Calculated properties

## SiSn (space group Cm), (100) in-plane biaxial strain of +1%
DFT-PBEsol results
volume: 27.2 A^3/atom

## PtAu3Sn4 (space group P2/m)
DFT-PBE results
theoretical band gap: 0.00 eV

## Al2PSb (space group P3m1), uniaxially strained by -1.5% along [11-20]
PBEsol+D3 results
remark: without LO-TO splitting
highest phonon wavenumber at q = 0 (without LO–TO splitting): 425 cm⁻¹

## YIn3N4 (space group Pm-3m)
DFT (LDA) results
bulk elastic modulus: 177 GPa

## ZrTaSi2 (space group Pmmm)
PET-OMAD-S (machine-learned potential) results
bulk elastic modulus: 154 GPa

## Ga5SbP6 (space group P3m1), lattice parameters set to Ga5AlP6 values
DFT-PBEsol results
density of states N(E) averaged over approximately E_F ± 0.4 eV: 0.246 states/eV per atom

## PrNi2B2C (space group I4/mmm)
DFT-PBEsol results
unit-cell edge length a: 3.591 Å
length of lattice vector c: 10.07 Å
mass density: 7.467 g/cm3
mean nearest-neighbour distance: 1.860 Å
minimum first-shell distance around B: 1.496 Å
maximum first-shell bond length around boron: 1.496 Å
measured: a = 3.7, c = 9.989 Å (tetragonal body-centred borocarbide, single crystal, single-crystal X-ray diffraction)

## Ag (elemental silver), uniaxially strained by +1.2% along [110]
DFT-PBEsol results
remark: doubtful: the differences between the cells may be largely numerical noise or rounding
density of states N(E) averaged over approximately E_F ± 0.2 eV: 0.278 states/eV per atom
mean Fermi speed: 13.85 10⁵ m/s

## spinel iron(II) chromite, (001) in-plane biaxial strain of -2%
DFT-PBEsol results
maximum atom-resolved spin moment: 2.989 μB
energy relative to the unstrained structure: 6.291 meV per atom
average in-plane stress (tensile positive): -5.013 GPa

## Tl2Au2SnS4 (space group Ibam)
MACE-MPA-0 (machine-learned potential) results
heat of formation: -0.28 eV atom⁻¹

## rutile titania (space group P4_2/mnm)
DFT-PBEsol results
ΔE (vs. P21/c phase): -4.24 meV per atom

## Pb2SnSeTe2 (space group Imm2), (010) in-plane biaxial strain of +1.6%
PBEsol0 results
theoretical band gap: 1.19 eV

## 1T-titanium(IV) selenide, (0001) in-plane biaxial strain of -0.75%
PBE+D3(BJ) results
lowest zone-center optical phonon frequency (negative if imaginary): 140.5 cm⁻¹

## Sc5GaN6 (space group C2/m)
DFT-PBE results
orientationally averaged effective hole mass (harmonic average): 0.438 m0

## Cs2KYCl6 (space group Fm-3m)
GLLB-SC results
theoretical band gap: 9.03 eV

## Ba2ZrTiO6 (space group P4/mmm)
DFT-PBEsol results
heat of formation: -3.27 eV atom⁻¹

## β-K2Hg3Ge2S8, [001], [010] shear strain component = +3.38%
PW91 results
theoretical minimum direct band gap: 2.000 eV

## Cd2SSe (space group Pmc2_1), Pmc21 ordering, 25% unlike pairs
DFT-PBE results
mass density: 5.010 g/cm3
mean nearest-neighbour distance: 2.608 Å
unit-cell edge length a: 4.287 Å
b-axis lattice constant: 14.88 Å
length of lattice vector c: 6.982 Å

## W2Mo2SeS7 (space group Cm), (100) in-plane biaxial strain of +1%
GFN1-xTB (tight binding) results
volume: 17.8 A^3/atom

## Sn4S5Te2Se, two-dimensional structure, in-plane ε_xx = ε_yy = +1%
DFT-PBE results
work function Φ: 5.21 eV

## BaCaTi2O6 (space group Amm2), lattice parameters set to BaSrTi2O6 values
DFT-PBEsol results
electron effective mass: 0.71 m0

## Ti3Mo3Co7 (space group R3m), +1.5% biaxial strain in the (11-20) plane, other dimensions held
DFT-PBE results
theoretical band gap: 0.00 eV

## cubic terbium dihydride, (111) in-plane biaxial strain of -1.5%
CHGNet 0.3.0 (machine-learned potential) results
remark: not the ground state
energy relative to the unstrained structure: 2.124 meV per atom
average in-plane stress (tensile positive): -2.005 GPa

## LuGaYN3 (space group Imm2), at 3 gigapascals
HSE06@PBE results
theoretical band gap: 2.26 eV

## ZrSnSe4, two-dimensional structure
revPBE results
heat of formation: -0.78 eV atom⁻¹

## LaAl2BiO6 (space group R32)
DFT-PBE results
electron effective mass: 0.32 m0

## BaSrHf2O6 (space group P4/mmm), uniaxially strained by +2% along [010], zero transverse strain
DFT-PBE results
mean nearest-neighbour distance: 2.257 Å
minimum first-shell distance around Hf: 2.055 Å
maximum first-shell bond length around hafnium: 2.114 Å

## Pb2SSe (space group Amm2)
HSE03 results
theoretical minimum direct band gap: 1.332 eV
measured: PbS0.5Se0.5 (alloy, Fm-3m): band gap = 0.33 eV (300 K)

## Sn3S4Se2 (space group P-3m1), (0001) in-plane biaxial strain of -0.75%
MACE-MPA-0+D3(BJ) (machine-learned potential) results
volume: 23.3 A^3/atom

## Pd2GeSi (space group P2_1/m)
rSCAN results
density of states N(E) averaged over approximately E_F ± 0.2 eV: 0.278 states/eV per atom

## Fe3Ni2 (space group C2/m), +2.4% biaxial strain parallel to (100), zero out-of-plane strain
EAM (force field) results
remark: doubtful: this method may have relaxed the cell to another structure than the given one
energy relative to the unstrained structure: 16.82 meV per atom
average in-plane stress (tensile positive): 9.648 GPa

## WZrS3Se (space group P3m1), lattice parameters set to WMoS3Se values
PBE+D3(BJ) results
density of states N(E) averaged over approximately E_F ± 0.4 eV: 0.358 states/eV per atom